DFT results

When tetragonal Lu₂Cr₂O₇ (I4₁/amd) is calculated with DFT (r2SCAN), the net spin moment is 0.00 Bohr magnetons per atom.

When cubic Cr₂CoGa (Fm3̄m) (external pressure of 4.5 GPa) is calculated with RPBE, the net spin moment is 1.46 Bohr magnetons per atom.

We ran DFT (PBEsol) on CdFeO2 (P4/mmm) and found that its net spin moment is 1.01 Bohr magnetons per atom.

We ran DFT (PBE) on hexagonal Fe₂Si (P6₃/mmc) and found that its net spin moment is 1.14 Bohr magnetons per atom.

When tetragonal Rb₃CoF₆ (I4/mmm) is calculated with DFT (PBEsol), the net spin moment is 0.40 Bohr magnetons per atom.

When cubic AgCuNiBi (F4̄3m) (at the lattice parameters of AgCuNiSn) is calculated with DFT-LDA, the net spin moment is 0.00 Bohr magnetons per atom.

When rhombohedral NiPd (R3̄m) is calculated with DFT (PBE), the net spin moment is 0.53 Bohr magnetons per atom.

When CoSbO4 (I-4m2) (+1.6% biaxial strain in the (100) plane) is calculated with DFT (PBE) (remark: doubtful), the net spin moment is 0.17 Bohr magnetons per atom.

When shandite-type Co₃Sn₂S₂ is calculated with DFT-LDA, the net spin moment is 0.11 Bohr magnetons per atom. Experiment gives it a net moment of 0.129 μB/atom (roughly, at 2 K, by SQUID magnetometry, on a single crystal).

When orthorhombic CuGaSn₂O₆ (Pmm2) (at the lattice parameters of CuInSn₂O₆) is calculated with DFT (PBEsol), the net spin moment is 0.03 Bohr magnetons per atom.

When cubic VTiO₃ (Pm3̄m) (external pressure of 4 GPa) is calculated with DFT (r2SCAN), the net spin moment is 0.60 Bohr magnetons per atom.

When orthorhombic CuCr₂Mn₂O₈ (Cmce) is calculated with PBE+U, the net spin moment is 0.85 Bohr magnetons per atom.

When orthorhombic K₄CuCrS₄ (I222) (-1% isotropic strain within the (001) plane) is calculated with DFT (PBEsol), the net spin moment is 0.30 Bohr magnetons per atom.

We ran DFT (r2SCAN) on orthorhombic Li₂MnSeO₆ (Pnn2) and found that its net spin moment is 0.30 Bohr magnetons per atom.

When orthorhombic AgNiSnO₄ (Imma) is calculated with PBE+U, the net spin moment is 0.14 Bohr magnetons per atom.

When orthorhombic LaCrGe₂ (Cmcm) (+2.25% shear, axes [100] and [001]) is calculated with WC, the net spin moment is 0.85 Bohr magnetons per atom.

We ran DFT (PBE) on L21 MnNi₂Sn and found that its net spin moment is 1.02 Bohr magnetons per atom. Measurements on MnNi2Sn (Fm-3m) find a saturation moment per atom of 1.012 μB (saturation magnetisation).

When orthorhombic Fe₃PtB₂ (Fmm2) (at the lattice parameters of Fe₃NiB₂) is calculated with DFT (PBE), the net spin moment is 0.99 Bohr magnetons per atom.

When hexagonal Ba₃Mn₂WO₉ (P6₃/mmc) is calculated with DFT (r2SCAN), the net spin moment is 0.53 Bohr magnetons per atom.

When orthorhombic VS₂ (Imma) is calculated with DFT (r2SCAN), the net spin moment is 0.33 Bohr magnetons per atom.

When Ni (Fm-3m) is calculated with DFT (PBE), the net spin moment is 0.65 Bohr magnetons per atom. When it is measured, the saturation moment per atom is 0.606 μB (extrapolated to 0 K).

We ran DFT (PBE) on cubic Ba₂TiRuO₆ (Fm3̄m) (+3% shear, axes [110] and [001]) and found that its net spin moment is 0.20 Bohr magnetons per atom.

When hexagonal ordered W₀.₅Mo₀.₅Co₃ (P6̄m2) (external pressure of 20 GPa) is calculated with DFT (PBEsol), the net spin moment is 0.00 Bohr magnetons per atom.

When monoclinic RbKDy₂S₄ (C2/m) (-3% isotropic strain within the (001) plane) is calculated with hybrid DFT (HSE06), the net spin moment is 1.25 Bohr magnetons per atom.